Calculated properties

Formula	Symmetry	System	Functional	Remark	Average volume per atom [Å3/atom]	experiment
galena (PbS)	Fm-3m	at 6 GPa	PBE	-	24.6	PbS (Fm-3m) at ambient pressure: volume 25.86 Å³/atom (120 K, diffraction)
Eu2HgAl	Fm-3m	-	r2SCAN	-	28.1	-
tantalum(V) oxide	Pmm2	under uniaxial strain of -2.4% in the [010] direction	PET-OMat-S (machine-learned potential)	-	12.6	unstrained Ta2O5 (Pmmm): volume 12.73 Å³/atom (diffraction)
ordered Mg0.25Cd0.25Zn0.5O	P4/mmm	-	PBE+D3	-	10.8	-
tungsten	-	-	GFN1-xTB (tight binding)	-	17.1	volume 15.85 Å³/atom (diffraction)
PdGa2	I4/mcm	-	PBEsol	-	16.1	-
TiSi	Cmmm	-4.5% biaxial strain in the (001) plane	PBE	-	13.8	-
Ag2ZrWS6	R3	-	MACE-MPA-0 (machine-learned potential)	-	20.7	-
Zr2Ir	I4/mcm	-	PBEsol	-	19.7	-
Cs4Sn3S3	Fmm2	-	r2SCAN	-	41.4	-
Ca2VGeO6	P4/mmm	-	PBE	-	11.1	-
AlB7P8	P-6m2	-	PBE+D3(BJ)	-	16.1	-
Nb3V3C4	P4mm	at 2.5 GPa	r2SCAN	-	11.7	-
ZrSnTe	P4/nmm	-	PET-OMat-S (machine-learned potential)	-	24.7	-
ordered In0.25Ga0.75Se	P3m1	-	PBEsol+D3	-	24.6	-
YRe2SiC	Cmcm	under uniaxial strain of +1.5% in the [001] direction	PBEsol	-	15.3	-
Zr5TaC4	P3m1	-	PET-OMat-S (machine-learned potential)	-	15.5	-
CoNiO2	R-3m	-2.4% (11-20) biaxial strain	PBE	-	9.1	-
Na2LiF3	P-3m1	+2% (0001) biaxial strain	PBE	-	11.7	-
InCuNiSn	Pmm2	-	PET-OMat-S (machine-learned potential)	-	17.8	-
beta-quartz silicon dioxide	-	+1% (11-20) biaxial strain	non-SCC DFTB (tight binding)	-	13.1	unstrained SiO2 (P6222): volume 13.23 Å³/atom (diffraction)
WReS2Se2	P-6m2	-	LDA	-	18.3	-
ordered Sn0.125Si0.375Ge0.5	Cm	-	GFN1-xTB (tight binding)	-	24.1	-
Al3As2Sb	P3m1	-	PBEsol	-	25.2	-
Sb2Se2Te	R-3m	under uniaxial strain of -1% in the [1-100] direction	PBE+D3(BJ)	-	27.8	unstrained Sb2Se2Te (R3m): volume 28.79 Å³/atom (diffraction)
Ga2PAs	Cm	+2.4% biaxial strain in the (010) plane	MACE-MPA-0 (machine-learned potential)	-	23.0	-
ordered Ge0.25Si0.75O2	Cmmm	under uniaxial strain of -2.25% in the [010] direction	PBE	-	8.3	-
LiAg2H6	P321	-	SevenNet-0 (machine-learned potential)	doubtful: it relaxed to a cell whose proportions differ from the given one's by over 8%	9.6	-
ZrGeO4	I-4m2	+3% biaxial strain in the (110) plane	r2SCAN	-	12.8	unstrained ZrGeO4 (I41/a): volume 10.41 Å³/atom (diffraction)
ZnSnAsSb	R3m	-	PBEsol	-	27.7	-
B2NP	R3m	-2% (0001) biaxial strain	LDA	-	8.3	-
SrV2Sb2O7	R32	-	PBE+U	-	18.4	-